In experiments on unstrained LaCrO3 (Pnma), the band gap is 3.21 eV (powder). LaCrO3 (space group R-3c) (-3% biaxial strain in the (10-10) plane) was studied in DFT-PBEsol, where its calculated energy gap equals 1.30 eV.

α-CF4 (at 1 GPa) was studied in DSH, where its calculated energy gap equals 17.56 eV.

Within GFN1-xTB (tight binding), NbWS4 (space group R3m) (remark: doubtful: it relaxed to a cell whose proportions differ from the given one's by over 8%) is found to have a calculated energy gap of 0.00 eV.

KYO2 (space group P63/mmc) was studied in GW (G₀W₀@PBE), where its calculated energy gap equals 5.86 eV.

tetragonal CsHBr2 (space group I4/mcm) was studied in DD-r2SCANH, where its calculated energy gap equals 7.34 eV.

Within revTPSS, rhombohedral Sc3C2 (space group R-3m) (at 5 GPa) is found to have a calculated energy gap of 0.00 eV.

V2MoGe2 (space group P4/mbm) (+2% biaxial strain in the (110) plane) was studied in DFT-HSE06, where its calculated energy gap equals 0.00 eV.

Within DFT-r2SCAN, orthorhombic HfCoNiSi2 (space group Cccm) (-1.2% biaxial strain in the (001) plane) is found to have a calculated energy gap of 0.00 eV.

orthorhombic Sc3AlIn2F14 (space group Imm2) was studied in DFT-r2SCAN, where its calculated energy gap equals 3.54 eV.

Within DFT-PBEsol, tetragonal SrIr2P2 (space group I4/mmm) (+1.5% uniaxial strain along [110]) is found to have a calculated energy gap of 0.00 eV.

tetragonal Cd4SSeTe2 (space group P-4m2) was studied in DFT-HSE06, where its calculated energy gap equals 1.43 eV.

Within r2SCANh, Zn3InAlSe6 (space group R3) is found to have a calculated energy gap of 2.39 eV.

trigonal Ir2Ga2Ge (space group P-3m1) was studied in SCAN, where its calculated energy gap equals 0.00 eV.

Measurements on In0.5Ga0.5N (alloy, wurtzite, P63mc) find a band gap of 1.75 eV (film, 295 K, optical absorption). InGaN2 (space group P-3m1) (on the lattice of InAlN2) was studied in HISS, where its calculated energy gap equals 2.39 eV.

Within HSE06+D3(BJ), C5H8N4O4 (space group Cc) is found to have a calculated energy gap of 5.04 eV.

Within DFT-HSE06, trigonal Cs2CeI6 (space group P-3m1) is found to have a calculated energy gap of 1.94 eV.

Within DFT-HSE06, Cu2ZnGeTe4 (space group Fmm2) is found to have a calculated energy gap of 0.39 eV.

cubic LiNbFeSn (space group F-43m) (+1% biaxial strain in the (001) plane, other dimensions held) was studied in r2SCANh, where its calculated energy gap equals 1.30 eV.

Within DFT-HSE06, cubic Mg6MnO8 (space group Fm-3m) (+0.5% uniaxial strain along [001]) is found to have a calculated energy gap of 4.16 eV.

tetragonal Co3Al4 (space group I4/mmm) was studied in DFT-PBEsol, where its calculated energy gap equals 0.00 eV.

Within DFT-PBEsol, rhombohedral W2CoNiSi2 (space group R-3m) (on the lattice of Ta2CoNiSi2) is found to have a calculated energy gap of 0.00 eV.

tetragonal Cr2Pt9Cu (space group I4/mmm) (I4/mmm order with 67% unlike pairs) was studied in vdW-DF2, where its calculated energy gap equals 0.00 eV.

Within HSE06+D3(BJ), PtN2O2 (space group R-3m) (-1.2% uniaxial strain along [1-100]) is found to have a calculated energy gap of 3.30 eV.

monoclinic La2SSe2 (space group C2/m) was studied in GW (G₀W₀@r2SCAN), where its calculated energy gap equals 3.01 eV.

cubic HfLi4Zn (space group F-43m) was studied in DFT-HSE06, where its calculated energy gap equals 0.00 eV.

monoclinic KHf2PbSe6 (space group C2/c) was studied in DFT-PBEsol, where its calculated energy gap equals 0.00 eV.

Within DFT-HSE06, tetragonal Ni5GaP (space group P4/mmm) (-1% biaxial strain in the (100) plane) is found to have a calculated energy gap of 0.00 eV.

Within DD-r2SCANH, triclinic C12H14Cl2P2O8 (space group P-1) is found to have a calculated energy gap of 5.82 eV.

Experimentally, BaCu2Se2 (Pnma) has an optical gap of 1.8 eV (roughly, at room temperature, by optical transmission and diffuse reflectance, on a polycrystal). Within GW (G₀W₀@HSE06), alpha-BaCu2Se2 (-1.2% biaxial strain in the (001) plane) is found to have a calculated energy gap of 1.63 eV.

Experimentally, unstrained GaSe (hexagonal, P63/mmc) has a band gap of 2.09 eV. β-GaSe (space group P63/mmc) (+1% uniaxial strain along [11-20]) was studied in HSE06+D3, where its calculated energy gap equals 1.84 eV.

Within DFT-HSE06, Sn2HgZnS4 (space group Cm) is found to have a calculated energy gap of 1.13 eV.

triclinic Cd2SnSe3S (space group P1) was studied in DFT-HSE06, where its calculated energy gap equals 1.84 eV.